Computed values

Task: estimate the r²SCAN+D4 result for Si3OCl4 (P21/m).
Answer: volume 26.2 A^3/atom

Task: estimate the r2SCAN meta-GGA result for PbPtF8 (P1).
Answer: volume 13.2 A^3/atom

Q: What does r2SCAN meta-GGA give for PdBe12 (I4/mmm)?
A: The volume is 8.5 A^3/atom.

Q: What does r²SCAN+rVV10 give for AlAsSe3 (Cmc21, orthorhombic)?
A: The volume is 24.6 A^3/atom.

Task: estimate the r²SCAN+rVV10 result for NH4SiH2Cl (P-1, triclinic).
Answer: volume 10.8 A^3/atom

Task: estimate the r2SCAN meta-GGA result for CrTiO5 (P4/n, tetragonal).
Answer: volume 12.2 A^3/atom

Q: What does r²SCAN+rVV10 give for TlNbTeO5 (Cc)?
A: The volume is 15.9 A^3/atom.

Task: estimate the r²SCAN+rVV10 result for KCu2Se2 (I4/mmm).
Answer: volume 20.9 A^3/atom
In experiments on KCu2Se2 (Fmmm), the volume is 21.91 Å³/atom (diffraction).